Computed values

Sm<sub>2</sub>BaS<sub>4</sub> [Pnma, orthorhombic]
functional: r²SCAN+rVV10
mass density: 5.07 g/cc
energy relative to competing phases: -40 meV atom⁻¹
experiment: density 4.98 g/cm³ (CaFe2O4 type, X-ray density)

RuMg<sub>3</sub>Sc<sub>2</sub> [P4/mmm, tetragonal]
functional: r2SCAN
net magnetic moment μ: 0.0 μ_B/atom

PN9S [P21/c]
functional: r²SCAN+rVV10
cell volume per atom: 16 A^3/atom
experiment: volume 16.36 Å³/atom (150 K, diffraction)

V<sub>3</sub>GaO<sub>9</sub> [C2/c, monoclinic], element: O
functional: r²SCAN-L
average σ<sub>iso</sub>(¹⁷O): -402 ppm
spread of ¹⁷O σ<sub>iso</sub> over crystallographic sites: 105 ppm

Cd<sub>4</sub>Te<sub>2</sub>SeS [I-42m, tetragonal], Li interstitial (Li<sub>i</sub>)
functional: the study of a defect (r²SCAN+rVV10, against HSE06's band edges)
energy of formation of the defect with the Fermi energy at the gap centre, in the growth limit that favours it: 0.03 eV
midgap interstitial formation energy E<sub>form</sub> relative to the elemental phase: -1.45 eV

Mn<sub>2</sub>WB [Cmcm, orthorhombic]
functional: r²SCAN+rVV10
mass density: 11.77 g/cc
energy relative to competing phases: 56 meV atom⁻¹
crystal binding energy relative to isolated atoms: 5.63 eV/atom
density of states at the Fermi level: 0.47 per eV per atom

MoPt<sub>17</sub>O<sub>36</sub> (10-10) [P-3m1, trigonal]
functional: r²SCAN+rVV10
E<sub>surf</sub>: 1.8 J m-2

Ti<sub>6</sub>O<sub>7</sub> [C2/m, monoclinic]
functional: r2SCAN
mass density: 4.79 g/cc
energy relative to competing phases: 36 meV atom⁻¹
crystal binding energy relative to isolated atoms: 6.60 eV/atom
density of states at the Fermi level: 0.25 per eV per atom